formula; symmetry; system; theory; result; expt.
rock-salt PbSe; Fm-3m; (110) surface, 17.5 Å film; PBEsol; surface energy 0.42 J/m²; -
cubic SrZrO3; Pm-3m; -; PBE; highest zone-centre vibration of the computed cell 823.1 cm⁻¹; -
monoclinic ZrHf2S2Se4; Cm, monoclinic; isolated sheet, number of layers: 1; PBE0@PBE; calculated smallest direct gap 2.206 eV; -
alpha-SnO; P4/nmm; sheet, 2 layers; PBE+D3(BJ); calculated band gap 1.04 eV; SnO (P4/nmm): optical gap = 4.2 eV (nanostructure, 1 layer, electron energy-loss onset)